According to LDA, ordered WS0.5Se1.5 (Pmn21) (-2.25% biaxial (001) strain at constant perpendicular cell length) has a hole effective mass (harmonic mean over directions) of 0.886 m_e.

At the PET-OMAD-S (machine-learned potential) level, SnSi3 (R3m) (+1% uniaxial strain along [11-20]) shows a lowest ω_opt(Γ) (< 0 if imaginary) of 63.35 cm^-1.

At the MS2 level, HfMoS4 (P-6m2) (remark: doubtful) shows a N(E) within ~0.2 eV of EF of 0.109 states/eV per atom.

According to PBE, BInN2 (P3m1) (remark: doubtful) has a static relative permittivity of 43.0.

According to r²SCAN+D3(BJ), a two-dimensional (2D) nanosheet of Bi2SeTe2 (both in-plane lattice constants changed by +0.8%) has an ionization energy of 5.70 eV.

According to PBEsol, ordered Hg0.5Zn0.5SnO3 (R3) (+1.2% equibiaxial strain in (0001)) (remark: doubtful) has a hole effective mass (harmonic mean over directions) of 3.552 m_e.

According to LDA, a two-dimensional (2D) nanosheet of ordered In0.75Ga0.25Se0.75S0.25 (remark: doubtful) has a hole effective mass (harmonic mean over directions) of 6.662 m_e.

At the PBEsol level, Mn3Sn (P63/mmc) (alternating spin-up and spin-down (0001) planes) shows a N(E) within ~0.2 eV of EF of 0.666 states/eV per atom, a largest on-site spin moment of 1.895 μ_B and an energy difference ΔE with respect to the ferromagnetically initialised state of -38.11 meV per Mn atom. Experiment gives Mn3Sn (P63/mmc) an ordered moment of 3 μB (for Mn, by neutron diffraction).

According to PBE, a two-dimensional (2D) nanosheet of S2W (uniaxially strained in-plane by -0.75%, normal to a shortest lattice vector) has a length of lattice vector a of 3.204 Å, a length of lattice vector b of 5.681 Å, an average nearest-neighbour interatomic distance of 2.427 Å, a thickness t measured between outermost atomic centres of 3.496 Å, a shortest W nearest-neighbour distance of 2.404 Å and a first-shell W bond distance (max.) of 2.768 Å.

At the LDA level, alpha-SnO (P4/nmm) (+2.4% biaxial strain in the (001) plane, other dimensions held) shows a calculated minimum direct band gap of 1.906 eV. As measured, unstrained SnO (P4/nmm) has a smallest direct gap of 2.27 eV.

According to PET-OMAD-S (machine-learned potential), MoRe (Cmmm) has a cell volume per atom of 15.0 Å3/atom.

At the PBE+D3(BJ) level, AuO2 (Cmcm) (remark: doubtful) shows a cell volume per atom of 13.9 Å3/atom.

At the PBE level, O2Si (C2/c) shows a me* of 0.54 m_e. In experiments on O2Si (amorphous), the electron mass is 0.5 m_e (film, tunnelling effective mass, thermally grown thin oxide, Fowler-Nordheim tunnelling).

According to vdW-DF-C09, LiMg7 (P-6m2) has a calculated E_gap of 0.00 eV.

At the HSE06@PBE level, As2O6Pb (P-31m) shows a calculated E_gap of 3.40 eV.

According to SevenNet-l3i5 (machine-learned potential), N5Nb2Ta2Ti (C2/m) has a VRH shear modulus G of 96.20 GPa and an aggregate Young's modulus Y (VRH) of 261.5 GPa.

At the PET-OMAD-S (machine-learned potential) level, Al6BGaSb8 (P-42m) shows a VRH shear modulus G of 29.13 GPa, an aggregate Young's modulus Y (VRH) of 74.20 GPa, a second-order elastic constant C11 of 82.75 GPa, a second-order elastic constant C12 of 40.77 GPa, a second-order elastic constant C13 of 41.35 GPa and a second-order elastic constant C33 of 79.64 GPa.

At the optB86b-vdW level, TiCo (Pm-3m) shows a cell volume per atom of 12.9 Å3/atom.

At the PBE+U level, CuLiO4V2 (Imma) shows a largest on-site spin moment of 2.380 μ_B.

At the PBE level, rock-salt LiBr (Fm-3m) (+1.8% shear strain between [001] and [110]) (remark: without LO-TO splitting) shows a highest Γ-point phonon frequency of 142 cm^-1. When LiBr (Fm-3m) is measured, the highest zone-centre phonon is 171 cm⁻¹ (film, 295 K, far-infrared transmission minimum).

At the SevenNet-0 (machine-learned potential) level, Al2CNTi4 (P-3m1) (-1% equibiaxial strain in (0001)) shows a cell volume per atom of 13.5 Å3/atom.

At the r2SCAN level, GaN3ScY (P3m1) shows a calculated minimum direct band gap of 2.265 eV.

At the LDA level, ordered Si0.5Ge0.5O2 (P-421m) (remark: doubtful: it includes the strain energy of another functional's geometry) shows an E_form of -2.52 eV/atom.

At the PET-MAD-S 1.6 (machine-learned potential) level, HgSeSnTe (P4/mmm) shows a lowest ω_opt(Γ) (< 0 if imaginary) of -75.42 cm^-1.